Computed values

| Formula | Symmetry | Case | Functional | Remark | Result |
|---|---|---|---|---|---|
| Y2Si4CN6 | P21/c | site: Y2 | r²SCAN+U ΔSCF, scaled to measurement | - | Ce³⁺ 4f→5d_1 excitation energy 2.95 eV; photon energy of Ce(III) 5d-4f luminescence 2.47 eV |
| rhombohedral La$_2$O$_6$SnSr | R-3, no. 148 | - | r²SCAN+U ΔSCF, scaled to measurement | in a strongly distorted host | Ce³⁺ 4f→5d_1 excitation energy 3.16 eV; photon energy of Ce(III) 5d-4f luminescence 2.10 eV |
| Ca3Ag2Cl8 | R-3m | - | PBEsol ΔSCF, scaled to measurement | in a strongly distorted host | Ce³⁺ 4f→5d_1 excitation energy 3.48 eV; photon energy of Ce(III) 5d-4f luminescence 3.21 eV |
| tetragonal BrLaO | P4/nmm, no. 129 | - | r²SCAN+U ΔSCF, scaled to measurement | - | Ce³⁺ 4f→5d_1 excitation energy 3.40 eV; photon energy of Ce(III) 5d-4f luminescence 3.10 eV |
| orthorhombic BaGa$_2$Se$_4$ | Cccm, no. 66 | - | r²SCAN+U ΔSCF, scaled to measurement | - | Ce³⁺ 4f→5d_1 excitation energy 2.93 eV; photon energy of Ce(III) 5d-4f luminescence 2.84 eV |
| orthorhombic LaLuO$_3$ | Pnma, no. 62 | site: Lu | r²SCAN+U ΔSCF, scaled to measurement | - | Ce³⁺ 4f→5d_1 excitation energy 2.46 eV |
| SrAlSiN3 | P21 | - | r²SCAN+U ΔSCF, scaled to measurement | - | Ce³⁺ 4f→5d_1 excitation energy 2.89 eV; photon energy of Ce(III) 5d-4f luminescence 2.53 eV |
| monoclinic ClGdH$_2$O$_2$ | P2$_1$/m, no. 11 | - | r²SCAN+U ΔSCF, scaled to measurement | - | Ce³⁺ 4f→5d_1 excitation energy 3.97 eV; photon energy of Ce(III) 5d-4f luminescence 3.36 eV |